Computed values

formula  space group  system  theory  result  lab value
simple cubic silicon  -  -1% (111) biaxial strain  PBEsol  cell length a 2.509 Å; calculated density 2.952 g/cm^3; avg. NN distance rNN 2.509 Å; minimum first-shell coordination distance d_min of Si 2.509 Å; d_max from Si to its first coordination shell 2.509 Å; strain along the (111) plane normal 1.310 %  unstrained Si (phase not stated): density = 2.33 g/cm³ (p+ diffused layer)
CoNi4Al5  P4/mmm  -  PBEsol  cell length a 2.844 Å; c-axis length 14.38 Å; calculated density 6.117 g/cm^3; avg. NN distance rNN 2.470 Å; minimum first-shell coordination distance d_min of Al 2.459 Å; d_max from Al to its first coordination shell 2.478 Å  -
MgHgSeTe  R3m  -  PBEsol  cell length a 4.436 Å; c-axis length 43.38 Å; calculated density 5.815 g/cm^3; avg. NN distance rNN 2.691 Å  -
Ti2HfO5  Cm  +1.2% (001) biaxial strain  PBEsol  cell length a 9.927 Å; cell length b 4.000 Å; c-axis length 9.467 Å; calculated density 6.262 g/cm^3; avg. NN distance rNN 1.983 Å; minimum first-shell coordination distance d_min of O 1.849 Å  -
trititanium pentoxide  C2/m  -  r2SCAN  cell length a 9.741 Å; cell length b 3.831 Å; c-axis length 9.324 Å; calculated density 4.269 g/cm^3; avg. NN distance rNN 1.941 Å; interaxial angle β in the conventional cell 91.23 °  a = 9.753, b = 3.8, c = 9.444 Å (beta, monoclinic, X-ray powder diffraction, on the paper's own axes), density = 4.11 g/cm³ (high-temperature monoclinic (anosovite-like), 298 K, X-ray density, metastable at room temperature)
HfNbAlC  P-3m1  -1.5% uniaxial strain along [0001]  r2SCAN  cell length a 3.196 Å; c-axis length 13.91 Å; calculated density 8.379 g/cm^3; avg. NN distance rNN 2.379 Å; minimum first-shell coordination distance d_min of Hf 2.236 Å; d_max from Hf to its first coordination shell 2.236 Å  -
bismuth ferrite  R3m  external pressure of 4 GPa  PBEsol  cell length a 5.365 Å; c-axis length 6.748 Å; calculated density 9.264 g/cm^3; avg. NN distance rNN 1.974 Å; minimum first-shell coordination distance d_min of Bi 2.290 Å; d_max from Bi to its first coordination shell 2.290 Å  BiFeO3 (R3c) at ambient pressure: density = 8.37 g/cm³
ReNbTe4  P3m1  external pressure of 1.5 GPa  rev-vdW-DF2  cell length a 3.610 Å; c-axis length 13.27 Å; calculated density 8.754 g/cm^3; avg. NN distance rNN 2.751 Å; minimum first-shell coordination distance d_min of Nb 2.790 Å; d_max from Nb to its first coordination shell 2.792 Å  -
Mg2Co3Ni3C2  P-4m2  -1.5% (001) biaxial strain  LDA  cell length a 3.653 Å; c-axis length 7.515 Å; calculated density 7.044 g/cm^3; avg. NN distance rNN 1.988 Å; minimum first-shell coordination distance d_min of Ni 1.827 Å; d_max from Ni to its first coordination shell 1.876 Å  -
Sr2BiTaO6  R-3  +1% (0001) biaxial strain  PBEsol  cell length a 6.053 Å; c-axis length 14.07 Å; calculated density 7.378 g/cm^3; avg. NN distance rNN 2.135 Å; minimum first-shell coordination distance d_min of Ta 2.001 Å; d_max from Ta to its first coordination shell 2.001 Å  -
α-thorium disilicide  -  -  r2SCAN  cell length a 4.141 Å; c-axis length 14.37 Å; calculated density 7.768 g/cm^3; avg. NN distance rNN 2.647 Å; shortest interatomic distance involving Th 3.164 Å  a = 4.134, c = 14.374 Å (tetragonal), density = 7.79 g/cm³ (α, tetragonal, theoretical density)
MgZn2O3  P3m1  -  PBEsol  cell length a 3.256 Å; c-axis length 15.50 Å; calculated density 4.739 g/cm^3; avg. NN distance rNN 1.973 Å; shortest interatomic distance involving Zn 1.975 Å  -
ZrTi3Si4  Pm  -  PBEsol  cell length a 8.306 Å; cell length b 3.663 Å; c-axis length 8.314 Å; calculated density 4.720 g/cm^3; avg. NN distance rNN 2.497 Å; interaxial angle β in the conventional cell 105.1 °  -
D022 TaAl3  I4/mmm  -2% uniaxial strain along [001]  PBE  cell length a 3.875 Å; c-axis length 8.402 Å; calculated density 6.894 g/cm^3; avg. NN distance rNN 2.740 Å; minimum first-shell coordination distance d_min of Al 2.740 Å; d_max from Al to its first coordination shell 2.858 Å  unstrained TaAl3 (I4/mmm): density = 7.02 g/cm³ (given as specific gravity); unstrained TaAl3 (tI8, I4/mmm): a = 3.84 Å
antiperovskite Sr3SnO  Pm-3m  -  PBE  cell length a 5.180 Å; calculated density 4.749 g/cm^3; avg. NN distance rNN 2.805 Å  a = 5.139 Å (cubic antiperovskite, single crystal, literature diffraction value), density = 4.78 g/cm³ (perovskite type)
BC2N  Pmm2  -2.25% (100) biaxial strain  PBE  cell length a 2.549 Å; cell length b 2.509 Å; c-axis length 3.563 Å; calculated density 3.560 g/cm^3; avg. NN distance rNN 1.536 Å; minimum first-shell coordination distance d_min of C 1.523 Å  -
CdSn5O6  Cm  +0.75% strain applied along the [100] axis  PBE+D3(BJ)  cell length a 10.39 Å; cell length b 5.451 Å; c-axis length 7.668 Å; calculated density 6.359 g/cm^3; avg. NN distance rNN 2.202 Å; minimum first-shell coordination distance d_min of O 2.155 Å  -
BaSnZr2O6  P4/mmm  at 4 GPa  PBEsol  cell length a 4.131 Å; c-axis length 8.255 Å; calculated density 6.301 g/cm^3; avg. NN distance rNN 2.229 Å  -
Ba2Zr2N3F3  P4mm  -1% biaxial strain in the (001) plane  PBE  cell length a 4.267 Å; c-axis length 9.564 Å; calculated density 5.304 g/cm^3; avg. NN distance rNN 2.251 Å; minimum first-shell coordination distance d_min of N 1.917 Å; d_max from N to its first coordination shell 2.164 Å  -
monoclinic gallium oxide  -  +3% strain applied along the [100] axis  PBEsol  cell length a 12.65 Å; cell length b 3.024 Å; c-axis length 5.759 Å; calculated density 5.816 g/cm^3; avg. NN distance rNN 1.869 Å; minimum first-shell coordination distance d_min of Ga 1.841 Å  Ga2O3 (beta (monoclinic), C2/m): a = 12.214, b = 3.037, c = 5.798 Å (on the paper's own axes); unstrained Ga2O3 (β, C2/m): density = 5.88 g/cm³ (X-ray density)
zinc silicon nitride  R-3m  -1% (0001) biaxial strain  PBE  cell length a 2.815 Å; c-axis length 15.15 Å; calculated density 5.821 g/cm^3; avg. NN distance rNN 1.992 Å; minimum first-shell coordination distance d_min of Si 1.916 Å; d_max from Si to its first coordination shell 1.916 Å  -
Mg2GeSiN4  Pc  -1% strain applied along the [100] axis  LDA  cell length a 4.997 Å; cell length b 6.522 Å; c-axis length 5.352 Å; calculated density 3.910 g/cm^3; avg. NN distance rNN 1.844 Å; minimum first-shell coordination distance d_min of Si 1.738 Å  -
Mn3CuZn4  Cmmm  -  PBEsol  cell length a 6.917 Å; cell length b 7.702 Å; c-axis length 3.799 Å; calculated density 8.037 g/cm^3; avg. NN distance rNN 2.563 Å; minimum first-shell coordination distance d_min of Cu 2.546 Å  -
Ti2WMoSi4  Pm  +2% biaxial strain in the (001) plane  PBE  cell length a 4.959 Å; cell length b 4.119 Å; c-axis length 5.852 Å; calculated density 6.779 g/cm^3; avg. NN distance rNN 2.559 Å; minimum first-shell coordination distance d_min of Mo 2.560 Å  -